MgZrIrIn in F-43m / LAK / electron effective mass: 1.03 m0
Al₃B₂P₃As₂ in R3m, no. 160, -1.5% biaxial strain in the (0001) plane / MACE-MPA-0 (machine-learned potential) / ΔE vs. the undeformed cell: 5.065 meV/atom / avg. in-plane stress (+ = tension): -2.991 GPa
TaWCoRu₅ in Immm, no. 71 / DFT-LDA / formation energy from the elements: -0.10 eV atom⁻¹
WN in P6₃/mmc, no. 194 / MS-PBEl (remark: doubtful: it includes the strain energy of another functional's geometry) / energy relative to the Cm phase: 175.1 meV/atom
SrMg2Zr3N6 in C2/m / r2SCAN meta-GGA / density ρ: 5.365 g cm⁻³ / average nearest-neighbor distance: 2.233 Å / a-axis length: 5.700 Å / cell length b: 9.868 Å / c-axis lattice parameter: 5.758 Å / β (conventional cell): 109.3 degrees
W3TaSi8 in P4/mmm / PET-OMAD-S (machine-learned potential) / formation energy from the elements: -0.46 eV atom⁻¹
Ag₂NaInBr₄ in P2/m, no. 10 / HSE06 hybrid DFT / calculated lowest direct bandgap: 2.928 eV
Hg₆S₂SeTe₃ in P3m1, no. 156 / DFT (PBEsol) / G_VRH: 13.61 GPa / E_Hill: 37.23 GPa / C11: 69.13 GPa / C12: 36.52 GPa / C13: 33.01 GPa / C33: 78.79 GPa
TiPS in P4/nmm, no. 129, on the lattice of ZrPS / HISS / density of states N(E) averaged over approximately EF ± 0.2 eV: 0.252 states/eV per atom
Hg₂GeTe₄ in I-4, no. 82 / HSE06 hybrid DFT / lowest zone-center optical phonon frequency (negative if imaginary): 34.87 cm-1
ScAlNAs in R3m, no. 160, on the lattice of GaAlNAs / HSE06 hybrid DFT / calculated E_gap: 0.00 eV
LiLa2RuO6 in C2/m / r2SCAN meta-GGA (remark: not the ground state; doubtful) / electron effective mass: 1.22 m0
TaNbC in P31m, no. 157 / vdW-DF-cx / formation energy from the elements: -0.60 eV atom⁻¹
CsAuC2 in P42/mmc / DFT-LDA / direction-averaged hole mass mh (harmonic mean): 0.799 m0
Mg₄SnSSe₄ in R3m, no. 160 / DFT (PBEsol) / electron effective mass: 0.28 m0
γ-Si₃N₄ in Fd-3m, no. 227, +3.6% shear strain between [001] and [110] / HISS / calculated E_gap: 5.10 eV [measured: unstrained Si3N4 (cubic spinel, Fd-3m): band gap = 4.8 eV (powder, soft X-ray absorption and emission spectroscopy)]